r²SCAN+SOC gives Cl substituting for C in Zr4SiC2 [Cmcm] (1 in 8) an electronic density of states near the Fermi level (within about 0.4 eV) of 0.422 states/eV per atom.
r2SCAN gives the (110) surface of Li2O [Fm-3m] (14.6 Å film) a calculated minimum direct band gap of 3.988 eV.
GFN1-xTB (tight binding) predicts that a sheet of Nb3WSe8 has an electronic density of states near the Fermi level (within about 0.4 eV) of 0.887 states/eV per atom.
r²SCAN+rVV10 gives MnB2TiO6 [R-3] a largest atomic spin magnetic moment of 4.384 Bohr magnetons.
HSEsol gives ZrTi2Nb2N5 [I4mm] a calculated energy band gap of 0.0 eV.
HSE06 predicts that the (001) cristobalite-type germanium dioxide surface [P41212] (9.0 Å thick) has a calculated minimum direct band gap of 3.958 eV. Measurements on bulk GeO2 (rutile, P42/mnm) find a band gap of 4.68 eV (10 K, optical absorption).
PBEsol gives Si substituting for Al in HfTiPd4Al2 [P-6m2] (1 in 8) an electronic density of states near the Fermi level (within about 0.4 eV) of 0.573 states/eV per atom.
r2SCAN gives the (010) SrAgVTe3 surface [P21/m] (8.4 Å thick) a magnetization M of 0.3 μB per atom.